We ran r²SCAN on HoMnFeGaC (space group C2/m) and found that its V/N is 14.7 Å^3/atom.
We ran r2SCAN+rVV10 on CdAlSbSe (space group R3m) and found that its net spin moment is 0.00 Bohr magnetons per atom.
We ran r²SCAN on Bi2O3 (space group No. 15) and found that its optical dielectric constant calculated with r2SCAN is 5.78.
We ran r2SCAN+U on α-quartz GeO2 (space group No. 152) and found that its V/N is 13.6 Å^3/atom. As measured, GeO2 (P3121) has a volume of 13.54 Å³/atom (298 K, diffraction).